{"compound": "(100)-oriented tetragonal Nb₃B₂ surface", "space_group": "No. 127", "method": "DFT (r2SCAN)", "specific surface energy [J/m²]": 3.30}
{"compound": "Bi4Ge3O12", "space_group": "I-43d", "method": "r2SCANh", "remark": "without LO-TO splitting", "highest optical phonon frequency at Γ [cm-1]": 833, "experiment": "highest zone-centre phonon = 816 cm⁻¹ (cubic eulytite, single crystal, 300 K, polarized Raman)"}
{"compound": "tetragonal Li₂SrBi₂", "space_group": "No. 129", "method": "r2SCAN+rVV10", "shear modulus [GPa]": 18, "Young's modulus E [GPa]": 46}
{"compound": "P4O3", "space_group": "Pnma", "method": "HSE06+D3", "ΔH_f [eV per atom]": -0.92}
{"compound": "InSnSe", "space_group": "R-3m", "method": "r2SCAN+rVV10", "ρ [g/cm³]": 5.48, "decomposition energy (negative if stable) [meV/atom]": 85, "crystal binding energy relative to isolated atoms [eV per atom]": 3.30, "DOS at the Fermi level [per eV per atom]": 0.07}
{"compound": "cubic La₂Pd₂O₇", "space_group": "No. 227", "method": "r2SCAN+rVV10", "bulk modulus B [GPa]": 183}
{"compound": "beta-Li2SO4", "space_group": "P21/c", "method": "r2SCAN+rVV10", "shear modulus [GPa]": 18, "Young's modulus E [GPa]": 46}
{"compound": "tetragonal ordered CdTe₀.₂₅Se₀.₂₅S₀.₅", "space_group": "No. 82", "method": "hybrid DFT (HSE06)", "calculated lowest direct bandgap [eV]": 1.64, "ρ [g/cm³]": 5.24, "decomposition energy (negative if stable) [meV/atom]": 20}
{"compound": "rhombohedral DyGa₃", "space_group": "No. 166", "method": "DFT (r2SCAN)", "ρ [g/cm³]": 8.17, "decomposition energy (negative if stable) [meV/atom]": 10, "DOS at the Fermi level [per eV per atom]": 0.27}
{"compound": "orthorhombic Co₃Ga₂Ge", "space_group": "No. 65", "method": "DFT (r2SCAN)", "bulk modulus B [GPa]": 186}
{"compound": "(170)-oriented orthorhombic Ti₃Zn₂Al₂ surface", "space_group": "No. 65", "method": "DFT (r2SCAN)", "specific surface energy [J/m²]": 1.71}
{"compound": "orthorhombic Zr₂Zn₂Al", "space_group": "No. 65", "method": "DFT (r2SCAN)", "magnetic moment [μB per atom]": 0.00}
{"compound": "cubic Ca₆GeO₈", "space_group": "No. 225", "method": "DFT (r2SCAN)", "κ_lat along the a axis at 300 K from the phonon Boltzmann equation in r2SCAN [W/m·K]": 8.71, "κ_lat,b (300 K, BTE, r2SCAN) [W/m·K]": 8.71, "lattice contribution to the c-axis thermal conductivity at 300 K from Boltzmann transport theory at the r2SCAN level [W/m·K]": 8.71, "phonon mean-free-path at a normalised accumulated thermal conductivity of 0.5 at 300 K (Peierls–Boltzmann equation, r²SCAN) [nm]": 50.2, "average lattice thermal conductivity κ_L at 300 K without isotope scattering (Boltzmann transport equation, r2SCAN) [W/m·K]": 8.83, "Γ_4ph/Γ_total of heat-carrying phonons at 300 K (r2SCAN, BTE) [%]": 3.4}
{"compound": "(105)-oriented tetragonal Y₂Ag₃ surface", "space_group": "No. 139", "method": "DFT (r2SCAN)", "specific surface energy [J/m²]": 1.12}
{"compound": "tetragonal CaNb₂Tc₃", "space_group": "No. 123", "system": "start: r²SCAN", "method": "G0W0@r2SCAN", "G0W0 electron lifetime at 2 eV [fs]": 9.4, "inelastic mean free path (IMFP) of 2 eV electrons from G₀W₀ [nm]": 2.3, "G0W0 hole lifetime at 2 eV [fs]": 3.6, "hot-hole inelastic mean free path λ_h at 2 eV from one-shot GW [nm]": 0.99, "inelastic mean free path (IMFP) of 5 eV electrons from G₀W₀ [nm]": 0.8}
{"compound": "Zn2VO4", "space_group": "Imma", "method": "r2SCAN with the gap of HSE06, with independent particles", "imaginary part of the film's refractive index at 248 nm": 0.81, "film RI at 248 nm": 2.56}
{"compound": "monoclinic ordered In₀.₅Ga₁.₅O₃", "space_group": "No. 8", "method": "DFT (r2SCAN)", "κ_lat along the a axis at 300 K from the phonon Boltzmann equation in r2SCAN [W/m·K]": 8.32, "κ_lat,b (300 K, BTE, r2SCAN) [W/m·K]": 15.07, "lattice contribution to the c-axis thermal conductivity at 300 K from Boltzmann transport theory at the r2SCAN level [W/m·K]": 10.35, "phonon mean-free-path at a normalised accumulated thermal conductivity of 0.5 at 300 K (Peierls–Boltzmann equation, r²SCAN) [nm]": 56.6, "average lattice thermal conductivity κ_L at 300 K without isotope scattering (Boltzmann transport equation, r2SCAN) [W/m·K]": 11.36, "Γ_4ph/Γ_total of heat-carrying phonons at 300 K (r2SCAN, BTE) [%]": 6.0}
{"compound": "orthorhombic NaMnVO₄", "space_group": "No. 62", "method": "r2SCAN+U", "shear modulus [GPa]": 36, "Young's modulus E [GPa]": 96}
{"compound": "CuHg2AlS4", "space_group": "I-4", "method": "ensemble Monte Carlo (on r2SCAN's valleys corrected by HSE06)", "(v_peak − v_d(2E_peak))/v_peak for electrons [%]": 27, "maximum electron drift velocity [10⁷ cm/s]": 1.692, "field strength at which the electron drift velocity rises to 90% of its maximum [kV/cm]": 31, "electron mobility parallel to the electric field (Monte Carlo) [cm2/V·s]": 570, "threshold field E_th for peak electron velocity [kV/cm]": 42, "mean electron energy ⟨E⟩ (F = 100 kV/cm) [eV]": 0.829}
{"compound": "rhombohedral ordered Mg₀.₅Hg₀.₅Te", "space_group": "No. 160", "system": "temperature: 300, mass of: Mg, mass: 200.6", "method": "Boltzmann equation in r2SCAN, with Mg's mass set to 200.6", "wave-like tunneling fraction of the lattice thermal conductivity at 300 K from the Boltzmann transport equation in r2SCAN with the mass of one element altered [%]": 4.00, "Γ_4ph/Γ_total of heat-carrying phonons at 300 K (r2SCAN, BTE, mass of one element changed) [%]": 42.0, "mean free path above which phonons carry half of the heat at 300 K (Boltzmann transport equation, r²SCAN, altered mass for one element) [nm]": 43.5, "κ_ph,a (300 K, r2SCAN BTE, modified mass for one atomic species) [W/m·K]": 1.77, "r2SCAN lattice thermal conductivity κ_lat in the b direction at 300 K from the Boltzmann transport equation with one element's mass altered [W/m·K]": 1.77, "lattice thermal conductivity along the c axis at 300 K (BTE, r2SCAN, one element's mass modified) [W/m·K]": 1.62}
{"compound": "tetragonal SrCu₂O₂", "space_group": "No. 141", "method": "Boltzmann equation in the hybrid HSE06", "fraction of the lattice thermal conductivity due to wave-like tunneling at 300 K with the HSE06 hybrid functional [%]": 15.46, "highest-to-lowest directional ratio of lattice thermal conductivity κ_l at 300 K obtained by solving the BTE with HSE06": 1.10, "HSE06-BTE phonon thermal conductivity at 300 K, minimised over all directions [W/m·K]": 2.21, "mean relative phonon linewidth at 300 K (HSE06) [%]": 7.6, "average lattice thermal conductivity at 300 K from the Boltzmann transport equation (HSE06) [W/m·K]": 2.29}
{"compound": "tetragonal ordered Mg₀.₈Cd₀.₂S", "space_group": "No. 119", "method": "DFT (r2SCAN)", "maximum electromechanical coupling coefficient k_t² [%]": 2.0, "highest longitudinal piezoelectric charge constant [pC/N]": 5.8, "maximum longitudinal piezoelectric constant e_33 [C/m²]": 0.35, "maximum effective transverse piezoelectric coefficient e31,f [C/m²]": 0.32, "maximum longitudinal piezoelectric voltage coefficient [mV m/N]": 92.3, "maximum piezoelectric energy-harvesting FOM (e31,f)²/(ε_0ε_r) [GPa]": 1.7}
{"compound": "monoclinic VSiO₃", "space_group": "No. 15", "method": "Boltzmann equation in r2SCAN+U", "remark": "without scattering by spins", "r2SCAN+U anisotropy ratio (max/min) of the lattice thermal conductivity at 300 K": 1.55, "smallest principal value of the r2SCAN+U lattice thermal conductivity tensor at 300 K [W/m·K]": 16.81, "r2SCAN+U BTE lattice thermal conductivity κ_lat at 300 K, averaged over x, y and z [W/m·K]": 20.00}
{"compound": "monoclinic CuZnAlTe₃", "space_group": "No. 8", "method": "r2SCAN+rVV10", "magnetic moment [μB per atom]": 0.00}
{"compound": "tetragonal K₂HgSnTe₄", "space_group": "No. 121", "method": "hybrid DFT (HSE06)", "κ_L along a at 300 K (HSE06, BTE) [W/m·K]": 0.33, "κ_ph,b (300 K, HSE06 BTE) [W/m·K]": 0.33, "c-axis lattice thermal conductivity at 300 K from the Boltzmann transport equation with HSE06 [W/m·K]": 1.07, "Λ_50 at 300 K (phonon BTE, HSE06) [nm]": 10.4, "HSE06-BTE average κ_lat at 300 K with no isotope scattering [W/m·K]": 0.58, "proportion of heat-carrying phonon scattering due to 4-phonon interactions at 300 K (Peierls-Boltzmann equation, HSE06 hybrid functional) [%]": 15.3}
{"compound": "orthorhombic ZnGeAsP", "space_group": "No. 24", "method": "r2SCAN+rVV10", "κ_lat along the a axis at 300 K from the phonon Boltzmann equation in r2SCAN [W/m·K]": 22.84, "κ_lat,b (300 K, BTE, r2SCAN) [W/m·K]": 24.43, "lattice contribution to the c-axis thermal conductivity at 300 K from Boltzmann transport theory at the r2SCAN level [W/m·K]": 22.35, "phonon mean-free-path at a normalised accumulated thermal conductivity of 0.5 at 300 K (Peierls–Boltzmann equation, r²SCAN) [nm]": 294.0, "average lattice thermal conductivity κ_L at 300 K without isotope scattering (Boltzmann transport equation, r2SCAN) [W/m·K]": 24.22, "Γ_4ph/Γ_total of heat-carrying phonons at 300 K (r2SCAN, BTE) [%]": 7.9}
{"compound": "(100)-oriented tetragonal Ba₂S₃ surface", "space_group": "No. 109", "method": "r2SCAN+rVV10", "specific surface energy [J/m²]": 0.47}
{"compound": "orthorhombic Zr₃AlN", "space_group": "No. 63", "method": "DFT (r2SCAN)", "ΔH_f [eV per atom]": -1.10}
{"compound": "orthorhombic BaZn", "space_group": "No. 62", "method": "phonons alone in r2SCAN, at 300 K", "electronic mean free path ℓ at T = 300 K calculated with r²SCAN [nm]": 2.2}
{"compound": "trigonal ordered Ge₀.₅Si₀.₅O₂", "space_group": "No. 152", "method": "DFT (r2SCAN)", "volume per atom [Å³ per atom]": 13.0}
{"compound": "orthorhombic barium metasilicate", "method": "DFT (r2SCAN)", "shear modulus [GPa]": 31, "Young's modulus E [GPa]": 80}
{"compound": "orthorhombic PrAsTe", "space_group": "No. 62", "method": "DD-r2SCANH", "remark": "4f levels left out", "bandgap difference (lowest direct − fundamental, DD-r2SCANH) [eV]": 0.02}